DFT results

AuAg [No. 166] | PET-OMAD-S (machine-learned potential) | volume per atom: 17 Å^3/atom
NaLi3Te2 [P-4m2] | PBEsol on HSE06 bands + spin-orbit coupling | 300 K electron mobility averaged over x, y and z: 61.43 cm²/Vs | electron mobility (⊥ c, 300 K): 63.92 cm²/Vs | 300 K electron mobility along the crystallographic c-axis: 56.45 cm²/Vs
AuGaTeSe [No. 24] | PBEsol (remark: doubtful: the cell and its end members may not have kept one structure) | excess enthalpy over a mechanical mixture of I-42d AuGaTe2 and I-42d AuGaSe2: 16.20 meV per atom
TiMoN2 [No. 141] | r²SCAN | ΔEf: -1.1 eV/atom
InAlO2 [Cm] | rVV10 | average distance from the O site to its 2 nearest neighbors: 1.792 angstrom
Bi2Se2Te [Immm] | PBEsol | calculated Eg: 0.3 eV [experiment: Bi2Se2Te (alloy, R-3m): band gap 0.25 eV (ARPES at 10-80 K)]
RbSnScF6 [No. 1] | PBEsol | volume per atom: 18 Å^3/atom
Al3BP3Sb [No. 156] | HSE06 | volume per atom: 20 Å^3/atom
RbNa2TeF [No. 123] | HSE06 | ΔEf: -1.7 eV/atom
BaCuGa3 [I4mm] | optPBE-vdW | volume per atom: 22 Å^3/atom
Ta2Al3Co3 [No. 21] | PBEsol | DOS near EF (about ±0.4 eV): 0.947 states/eV per atom | spin polarization near the Fermi level: 3.30 % | frequency of the highest optical mode at Γ in the computed cell: 402.2 cm⁻¹ | largest on-site spin moment: 0.348 μ_B
CaMgTl2BrCl5 [P1], at 2 GPa | HSE06 | calculated Eg: 4.5 eV
TiHfCN [No. 25], on the lattice of TiNbCN | HSE06 | DOS near EF (about ±0.2 eV): 0.346 states/eV per atom | mean Fermi velocity ⟨vF⟩: 4.062 10⁵ m/s
SbGa2NAs2 [No. 44] | r²SCAN | ΔEf: 0.1 eV/atom
Sc4PSe3 [No. 221] | PET-OMAD-S (machine-learned potential) | lowest q = 0 optical phonon frequency ν_opt (minus sign if imaginary): 77.11 cm⁻¹
TiVNb2N2 [No. 44] | HSE06 | ΔEf: -1.0 eV/atom
Ir2PdAl3 [P4/mmm], on the lattice of Ir2PdGa3 | vdW-DF3-opt2 | calculated Eg: 0.0 eV
In3GaAs2Sb2 [No. 12] | PET-OMat-S (machine-learned potential) | G_VRH: 18.32 GPa | Hill-averaged Young's modulus: 49.01 GPa | ν (Hill average): 0.338 | polycrystalline longitudinal sound velocity: 3.344 km/s | transverse sound velocity vt of the polycrystalline aggregate: 1.655 km/s | Debye temperature ΘD from the average sound velocity: 189.0 K
GaSb [No. 136] | mTASK | calculated Eg: 0.7 eV [experiment: GaSb (sphalerite, F-43m): band gap 0.72 eV]
Ca4Sc6O13 [No. 217] | r²SCAN (remark: doubtful) | reciprocal of the direction-averaged inverse hole effective mass: 6.962 m0
Mg2ScCu3 [P4/mmm] | MACE-MPA-0 (machine-learned potential) | ΔEf: -0.2 eV/atom
WSTe [No. 160] | rev-vdW-DF2 | lowest q = 0 optical phonon frequency ν_opt (minus sign if imaginary): 150.6 cm⁻¹ | lattice thermal conductivity at 300 K, averaged over x, y and z: 28.19 W/mK | lattice contribution to the thermal conductivity normal to the c axis at 300 K: 40.65 W/mK | Tr(κL)/3 at 300 K with zero isotopic mass variance: 29.86 W/mK
Ba2Sn3O8 [No. 12] | r²SCAN | reciprocal of the direction-averaged inverse hole effective mass: 2.165 m0
SrCaS4 [No. 13] | SOGGA | ΔEf: -1.4 eV/atom